## orthorhombic Sn3Rh5 [No. 65]
PBEsol results
volume per atom: 15.7 Å³/atom

## tetragonal AgCu2Mo [No. 123]
MACE-MPA-0 (machine-learned potential) results
Hill shear modulus: 42.36 GPa
Hill Young's modulus E_H: 116.0 GPa
C11: 248.6 GPa
C12: 101.8 GPa
C13: 118.9 GPa
C33: 167.9 GPa

## tetragonal ordered In0.25Ga0.5Al0.25P [No. 121]
DD-RSH-CAM results
calculated minimum direct energy gap: 2.289 eV

## CsMgSbBr6 [P312], at 3 GPa
r2SCAN+D3(BJ) results
lowest Γ-point phonon frequency excluding acoustic modes (imaginary reported as negative): -35.28 1/cm
ε_∞ (isotropic average): 3.816
directionally averaged long-wavelength refractive index: 1.953
birefringence (n_e − n_o): -0.097

## hexagonal AlPd2Y [No. 194], external pressure of 6 GPa
r2SCAN results
cell length a: 4.290 Å
c: 8.953 Å
ρ: 7.652 g/cm³
⟨d_NN⟩: 2.660 Å
d_min(Y–first shell): 2.908 Å
maximum first-shell Y–neighbour separation r_max: 2.953 Å
experimental value: AlPd2Y (P63/mmc) at ambient pressure: a = 4.339, c = 9.105 Å (single crystal, single-crystal X-ray diffraction)

## tetragonal InVZr2 [No. 123], lattice fixed to that of Zr2TaIn
HSE06 results
calculated electronic band gap: 0.00 eV

## cubic Zn2AgLi [No. 225]
revTPSS results
volume per atom: 14.2 Å³/atom

## monoclinic CrTiN2 [No. 12]
r2SCAN results
volume per atom: 9.2 Å³/atom

## orthorhombic PtIrW2 [No. 65]
HSE12s results
near-Fermi-level density of states (DOS, window half-width ≈ 0.2 eV): 0.461 states/eV per atom
Fermi velocity averaged over the Fermi surface: 6.218 10⁵ m/s

## FrCs3Br4 [Cmmm]
PBEsol results
remark: without LO-TO splitting
highest-frequency Γ mode without LO–TO splitting: 84 1/cm

## monoclinic Rb2H2Se [No. 15]
PBEsol results
effective mass of electrons: 0.64 m_e

## orthorhombic ordered CdS0.5Te0.5 [No. 31], external pressure of 2 GPa
SCAN+rVV10 results
volume per atom: 28.3 Å³/atom

## K2Sn2TeSe5 [P1]
AK13 results
remark: doubtful
effective mass of electrons: 0.88 m_e

## trigonal TlCdCsCl6 [No. 149], +0.75% biaxial strain parallel to (0001)
r2SCAN results
elastic strain energy: 0.370 meV/atom
mean in-plane stress σ_∥ (positive = tensile): 0.226 GPa

## orthorhombic ordered Zn0.25Cd0.75Se0.5Te0.5 [No. 38]
PET-MAD-S 1.6 (machine-learned potential) results
formation energy from the elements: -0.66 eV atom⁻¹

## CaWO4 [P2/c]
r2SCAN+D3(BJ)-ATM results
volume per atom: 12.5 Å³/atom
experimental value: CaWO4 (I41/a): volume 13.02 Å³/atom (298 K, diffraction)

## orthorhombic ordered Cs0.5Rb0.5KZnO2 [No. 38]
PBEsol results
remark: doubtful
hole conductivity effective mass (directional harmonic mean): 1.522 m_e

## trigonal ordered Rb0.5Na0.5ZnAs [No. 164], lattice fixed to that of RbNaZn2P2
PBEsol results
calculated electronic band gap: 0.56 eV

## LaScO3 [R-3]
B3PW91 results
calculated electronic band gap: 5.85 eV
experimental value: LaScO3 (Pnma): band gap 6.0 eV (onset of optical conductivity)

## orthorhombic Nb2BaO6 [No. 55]
PBEsol results
ε_s: 81.2
experimental value: Nb2BaO6 (orthorhombic): static permittivity 30 (ceramic, at microwave frequencies)

## WMoRh2 [Pmmm]
vdW-DF2 results
remark: doubtful
Fermi velocity averaged over the Fermi surface: 5.225 10⁵ m/s

## monoclinic NbLaO4, +2% biaxial strain parallel to (010), zero out-of-plane strain
PBEsol results
elastic strain energy: 10.71 meV/atom
mean in-plane stress σ_∥ (positive = tensile): 5.938 GPa

## Ag2PbGeCl6 [R3]
PBEsol results
remark: without LO-TO splitting
highest-frequency Γ mode without LO–TO splitting: 242 1/cm

## Cd5SeTe4 [R3m], -3% biaxial strain in the (0001) plane
LDA results
remark: doubtful: the gap is so narrow that the bands may be crossed or inverted
calculated electronic band gap: 0.08 eV
experimental value: unstrained Cd5SeTe4 (alloy, F-43m): band gap 1.43 eV (photoluminescence)

## monoclinic PbCa2SrTe4 [No. 10]
r2SCAN results
formation energy from the elements: -1.59 eV atom⁻¹

## Ge2SSeTe2 [Imm2]
HSE06 results
calculated electronic band gap: 0.00 eV

## trigonal Al3P2As [No. 156]
HSE06 results
calculated minimum direct energy gap: 3.275 eV
hole conductivity effective mass (directional harmonic mean): 0.322 m_e

## BaMgBiF [P4/nmm]
MS2 results
remark: doubtful: it includes the strain energy of another functional's geometry
formation energy from the elements: -1.86 eV atom⁻¹

## orthorhombic CaF2 [No. 62]
r2SCAN results
Hill shear modulus: 36.31 GPa
Hill Young's modulus E_H: 95.69 GPa
Poisson's ratio ν_H in the Hill approximation: 0.318
isotropic aggregate V_P: 6.230 km s⁻¹
polycrystalline transverse sound velocity: 3.219 km s⁻¹
experimental value: CaF2 (Fm-3m): Young's modulus 110 GPa (295.5 K, Hill average of single-crystal constants), Poisson's ratio 0.28 (single crystal, typical value), longitudinal speed of sound 6800 m/s; CaF2 (fluorite, Fm-3m): shear modulus 42.5 GPa, transverse speed of sound 3.62 km/s (isotropic polycrystalline average)

## Ta2NbCo6Cu3 [Immm]
HSE06 results
formation energy from the elements: 0.21 eV atom⁻¹

## tetragonal AlBP2 [No. 115], external pressure of 12 GPa
r2SCAN results
volume per atom: 14.5 Å³/atom

## rhombohedral TaAgO3 [No. 167]
r2SCAN results
remark: doubtful: two programs disagree under PBEsol
directionally averaged lattice thermal conductivity κ_L at 300 K: 5.173 W/m-K
basal-plane (⊥ c) lattice thermal conductivity at T = 300 K: 5.039 W/m-K
c-axis component of the lattice thermal conductivity tensor at 300 K: 5.441 W/m-K
directionally averaged lattice thermal conductivity at 300 K without isotope scattering: 5.180 W/m-K